First-principles data

We ran DFT-r2SCAN on the Mo-W-Co-Pt compound MoWCo₈Pt₂ (space group Pmn2₁) (superlattice period 2 + 2) (remark: doubtful) and found that its theoretical density is 12.93 g/cm³, its mean NN distance is 2.469 Å, its a-axis length is 4.691 Å, its lattice parameter b is 9.407 Å, its unit-cell edge length c is 6.645 Å and its mean separation ⟨d⟩ between molybdenum and its 16 closest neighbors is 2.788 Å. We ran DFT-r2SCAN on the yttrium lutetium niobium oxide YLuNb₂O₈ (space group C2) (superlattice period 1 + 1) and found that its calculated energy gap is 4.09 eV. We ran DFT-PBEsol on the Ca-Cd-Pb compound Ca₄CdPb₂ (space group R3̄m) and found that its E_form is -0.53 eV atom⁻¹. When the yttrium lutetium bismuth oxide YLuBiO₂ (space group Cmme) (superlattice period 2 + 2) is calculated with DFT-PBEsol, the n(193 nm) is 1.416 and the k (193 nm) is 1.524. When Lu4Sb2BiAs (space group R-3m) (1 + 1 superlattice) is calculated with DFT-PBEsol, the average DOS within approximately ±0.4 eV of the Fermi level is 0.184 states/eV per atom. We ran PET-OMAD-S+D3(BJ) (machine-learned potential) on chalcopyrite AgGaS2 (space group I-42d) and found that its cell volume per atom is 20.3 Å3/atom. As measured, AgGaS2 (I-42d) has a volume of 21.15 Å³/atom (diffraction). We ran MACE-MPA-0 (machine-learned potential) on the Ti-Ni-In compound TiNiIn (space group P6₃/mmc) and found that its c44 is 33.89 GPa, its maximum phonon frequency at Γ (simulation cell) is 225.2 cm^-1, its Voigt-Reuss-Hill Poisson ratio ν_VRH is 0.356, its polycrystalline P-wave velocity is 4.804 km/s, its shear sound speed (polycrystalline) is 2.268 km/s and its Debye temperature (elastic) is 303.2 K. We ran rev-vdW-DF2 on the vanadium tungsten carbide VWC₂ (space group Imm2) and found that its average DOS within approximately ±0.4 eV of the Fermi level is 0.671 states/eV per atom.